Calculated properties

LDA predicts that a sheet of ZnGeBr6 (R3) (3 layers) (remark: doubtful) has an electron affinity (EA) of 5.86 eV.

LDA gives the (10-10) surface of wurtzite MgTe (P63mc) (11.9 Å film) (remark: doubtful: it includes the strain energy of another functional's geometry) a specific surface energy of 0.38 J/m2.

In experiments on GeP (C2/m), the band gap is 0.9 eV. revPBE+D3(BJ) predicts that monoclinic germanium monophosphide (C2/m) has a computed lowest direct band-gap energy E_dir of 0.400 eV.

PBE predicts that neutral As on the Ta site (next to 2 As and 4 P) in orthorhombic ordered TaAs0.5P0.5 (Imm2) (36-atom supercell) has an average displacement of first-nearest-neighbor atoms away from the defect site of 0.038 Å and a largest atomic shift in the host crystal of 0.101 Å.

MACE-MPA-0 (machine-learned potential) predicts that Sn at the Al position in B2 cobalt monoaluminide (Pm-3m) (1 of 16 replaced) has an energy of substitution of 1.83 eV.

PBEsol predicts that the (11-20) surface of Ti3NbAl2C2 (P3m1) (7.7 Å film) has an electron work function of 2.95 eV.

PBEsol gives the (110) surface of HfTiN2 (P4/mmm) (8.8 Å film) an electron work function of 2.38 eV.

SevenNet-0 (machine-learned potential) gives Zn at the Al position (6-fold site) in orthorhombic Al2SiO5 (Pnnm) (1 of 8 replaced) an energy of substitution of 5.31 eV.